In the lab, BaO (NaCl type, Fm-3m) at ambient pressure shows a smallest direct gap of 3.98 eV (single crystal, 2 K, direct gap at X point). GW (G0W0 from PBE) gives B1 BaO (at 2 GPa) a computed direct band gap of 3.207 eV.
DFT-HSE06 gives Mg2GeSnO6 (Cc, monoclinic) (+0.5% biaxial strain in the (100) plane) a computed direct band gap of 3.982 eV.
HSE06@PBE predicts that NaLuHf2O6 (Pmm2, orthorhombic) has a computed direct band gap of 5.178 eV.
GW (G0W0 from PBE) predicts that vacancy-ordered double perovskite Rb2PtCl6 (on the lattice of Cs2PtCl6) has a computed direct band gap of 4.475 eV.
DFT-HSE06 predicts that Ba2HgH6 (I4/mmm) has a computed direct band gap of 2.149 eV.
HSE06@PBE predicts that Mo4S3Se4Te (Pm) (-1% uniaxial strain along [010]) has a computed direct band gap of 1.540 eV.
HSE03 predicts that HfZrGe2O8 (C222) has a computed direct band gap of 4.553 eV.
r2SCAN+rVV10 gives WMoO6 (P2_1/m, monoclinic) a computed direct band gap of 2.352 eV.
PBE+D3(BJ) gives W4Se7Te (P3m1, trigonal) (-1% biaxial strain in the (0001) plane) a computed direct band gap of 1.284 eV.
DFT-r2SCAN gives ZrSiC2 (P63mc) a computed direct band gap of 0.949 eV.
Experiment gives In2S3 (β, I41/amd) a smallest direct gap of 2.03 eV (300 K, optical). GW (G0W0 from PBEsol) predicts that ε-In2S3 has a computed direct band gap of 1.378 eV.
Experiment gives unstrained KBe2BO3F2 (R32) an optical gap of 9.7 eV (7 K, lowest). DFT-PBE predicts that KBe2BO3F2 (R32, rhombohedral) (+1.6% uniaxial strain along [11-20]) has a computed direct band gap of 6.277 eV.
HSE06+D3(BJ) gives GaAl3S6 (R3, rhombohedral) (+1.6% biaxial strain in the (0001) plane) a computed direct band gap of 2.996 eV.
HSE06@PBE gives thortveitite-type Y2Si2O7 (+1.6% uniaxial strain along [001], other dimensions held) a computed direct band gap of 6.554 eV.
DFT-PBE gives ScAlO3 (I4/mcm, tetragonal) (at 4 GPa) a computed direct band gap of 2.744 eV.
HSE06@PBE gives In3AlO6 (R3) a computed direct band gap of 3.201 eV.
HSE06@PBE predicts that Cs6S2ICl (P-6m2, hexagonal) has a computed direct band gap of 2.759 eV.
DFT-PBEsol gives Al2PSb (R3m, rhombohedral) (at 8 GPa) (remark: doubtful: the gap is so narrow that the bands may be crossed or inverted) a computed direct band gap of 0.584 eV.
DFT-PBEsol predicts that HfZrSn2S8 (C2/m, monoclinic) (-0.5% uniaxial strain along [010]) has a computed direct band gap of 0.239 eV.
GW (G0W0 from PBE) predicts that α-CsPbI3 (Pm-3m) has a computed direct band gap of 2.198 eV.
Experimentally, Cr2S3 (R-3) has a band gap of 0.98 eV (powder, UV-Vis absorption) and an ordered moment of 1.36 μB (β, for Cr, 4.2 K, Cr II site). DFT-HSE06 gives Cr2S3 (R-3, rhombohedral) a computed direct band gap of 1.269 eV and a maximum local spin moment of 2.606 μ_B.
r2SCAN+rVV10 predicts that Ca3WO6 (R-3, rhombohedral) has a computed direct band gap of 3.647 eV.
DFT (LDA) gives CsYTi2O6 (P4/mmm) (at 5 GPa) a computed direct band gap of 1.643 eV.
In the lab, Se (P3221) shows a smallest direct gap of 1.95 eV (at an unstated temperature). DFT-HSE06 gives trigonal Se (P3221) a computed direct band gap of 1.146 eV.